| crystal | symmetry | method | volume per atom [A^3/atom] | expt. |
|---|---|---|---|---|
| TiSnSe4 | P2/m | PBE+D3(BJ) | 23.3 | - |
| tetragonal Hg₂In | I4/mmm, tetragonal | PBE+D3 | 26.2 | - |
| rhombohedral GaInO₃ | R3c, rhombohedral | PET-OMat-S (machine-learned potential) | 11.5 | GaInO3 (P63/mmc): volume = 11.42 Å³/atom (diffraction) |
| hexagonal BiNi₂Sb | P-6m2, hexagonal | SevenNet-l3i5 (machine-learned potential) | 18.6 | - |
| orthorhombic GeO₄Ti | Cmmm, orthorhombic | PBE | 10.4 | - |
| orthorhombic HfN₃Sc₂ | Immm, orthorhombic | PET-OMAD-S (machine-learned potential) | 11.2 | - |
| luzonite-type Al₀.₂₅Ga₀.₇₅As | - | MACE-MPA-0 (machine-learned potential) | 23.6 | - |
| orthorhombic ordered Ga₀.₅Al₀.₅Sb₀.₂₅As₀.₇₅ | Fmm2, orthorhombic | PET-OMAD-S (machine-learned potential) | 24.2 | - |
| germanium-I | - | MACE-MPA-0 (machine-learned potential) | 23.4 | volume = 22.63 Å³/atom (298 K, diffraction) |
| hexagonal BFeMo | P-62m, hexagonal | MACE-MPA-0 (machine-learned potential) | 10.2 | - |
| NiCuAl3 | P3m1 | PET-OMat-S (machine-learned potential) | 14.2 | - |
| CaCu2Si2 | I4/mmm | PBE | 16.3 | volume = 16.32 Å³/atom (diffraction) |